First-principles data

* NbRu$_{5}$TaTi$_{3}$ in Pm, No. 6: BLYP atomic volume 15.8 Å³/atom
* C$_{3}$GeSi$_{12}$ in Pm, No. 6: PET-OMAD-S (machine-learned potential) atomic volume 16.0 Å³/atom
* ordered InSe$_{0.5}$S$_{0.5}$ in P$\bar{3}$m1, No. 164: PBE+D3(BJ) atomic volume 27.8 Å³/atom
* ordered Al$_{0.5}$Ga$_{0.5}$As in P4/mmm, No. 123: GFN1-xTB (tight binding) atomic volume 17.9 Å³/atom
* L12 TiZn3 in Pm-3m: PBEsol atomic volume 14.3 Å³/atom; vs measured: volume 15.20 Å³/atom (diffraction)
* ordered Ge$_{0.5}$Si$_{0.5}$O$_{2}$ in Cmmm, No. 65: MACE-MPA-0 (machine-learned potential) atomic volume 8.9 Å³/atom
* AlMo$_{2}$N$_{4}$W in Cm, No. 8: PBE atomic volume 12.5 Å³/atom
* ordered Sn$_{0.5}$Ge$_{0.5}$ in R$\bar{3}$m, No. 166: PET-OMat-S (machine-learned potential) atomic volume 30.4 Å³/atom
* La3Ga in Pm-3m: MACE-MPA-0 (machine-learned potential) atomic volume 30.0 Å³/atom
* B$_{2}$CLuNi$_{2}$ in I4/mmm, No. 139: r2SCAN atomic volume 10.4 Å³/atom
* CaSn3Ta4O14 in R-3m: SevenNet-0 (machine-learned potential) atomic volume 13.9 Å³/atom
* C$_{2}$SiTa in R3m, No. 160: SevenNet-l3i5 (machine-learned potential) atomic volume 12.4 Å³/atom